Formula & Space group & System & Theory & Remark & Result & observed \\
\hline
rhombohedral ScBiS₃ & R3c & +1% biaxial strain in the (0001) plane & hybrid DFT (HSE06) & - & lattice constant a 6.895 Å; lattice constant c 17.66 Å; density 4.798 g/cm³; mean distance to the nearest neighbour 2.600 Å; shortest distance from Bi to its first shell of neighbours 2.729 Å; longest distance from Bi to its first shell of neighbours 2.913 Å & - \\
hexagonal Ta₂WPtSe₈ & P6̄m2 & - & r2SCAN+D3(BJ) & - & volume 22 Å³/atom & - \\
Fe6BGe2 & P-62m & - & DFT-LDA & doubtful: it includes the strain energy of another functional's geometry & formation energy -0.2 eV/atom & - \\
monoclinic WSb₄ & C2/c & - & rMS-RPBEl & - & theoretical band gap 0.0 eV & - \\
triclinic C₁₀H₈Br₂F₂Sb₂Ni & P1̄ & - & rVV10 & - & magnetic moment 0.0 μB/atom & - \\
cubic Ba₂MnWO₆ & Fm3̄m & at 10 GPa & SCAN & - & largest spin moment on one atom 4.454 μB & Ba2MnWO6 (cubic double perovskite, Fm-3m) at ambient pressure: ordered moment 4.5 μB (for Mn, 2 K, neutron powder diffraction) \\
monoclinic Mg₄Se₂I₃Br & Cm & - & EV93 & - & theoretical band gap 2.9 eV & - \\
Lu3Ru2Pt & P4/mmm & - & MACE-MPA-0 (machine-learned potential) & - & elastic constant C44 39.10 GPa; Poisson's ratio (Hill average) 0.318; longitudinal speed of sound in a polycrystal 3.765 km/s; transverse speed of sound in a polycrystal 1.946 km/s; elastic Debye temperature 244.0 K & - \\
monoclinic Sc₂Au₂Zn₃ & C2/m & - & r2SCAN-L & doubtful: it includes the strain energy of another functional's geometry & formation energy -0.5 eV/atom & - \\
trigonal ZrTiSe₂Te₂ & P3̄m1 & - & HSE06+D3(BJ) & doubtful: it includes the strain energy of another functional's geometry & formation energy -1.2 eV/atom & - \\
tetragonal ZnSe & P4₂/mnm & - & DFT (PBEsol) & - & volume 24 Å³/atom & ZnSe (F-43m): volume 22.76 Å³/atom (diffraction) \\
rhombohedral La₂SnI₂ & R3̄m & - & TPSS & doubtful: the gap is so narrow that the bands may be inverted & electron effective mass 0.29 m_e & - \\
delta′-NbN & P6₃/mmc & - & optB88-vdW & - & density of states within about 0.2 eV of the Fermi level 0.207 states/eV per atom; mean Fermi velocity 4.339 10⁵ m/s & - \\
Ag3PS4 & I-42m & - & hybrid DFT (HSE06) & - & theoretical band gap 2.2 eV & Ag3PS4 (Pmn21): band gap 2.43 eV (powder, diffuse reflectance) \\
orthorhombic Zn₂MnPN₄ & Amm2 & - & hybrid DFT (HSE06) & - & theoretical band gap 1.1 eV & - \\
Nb2W2CN2 & C2 & C2 order & r2SCAN+SOC & - & density of states within about 0.4 eV of the Fermi level 0.334 states/eV per atom & - \\